As measured, NaBr (Fm-3m) has a band gap of 7.1 eV. According to PBEsol, rock-salt NaBr has a calculated energy band gap of 4.06 eV.
According to GW (G₀W₀@PBE), SnSiO$_{4}$ [F$\bar{4}$3m, no. 216] has a calculated energy band gap of 6.15 eV.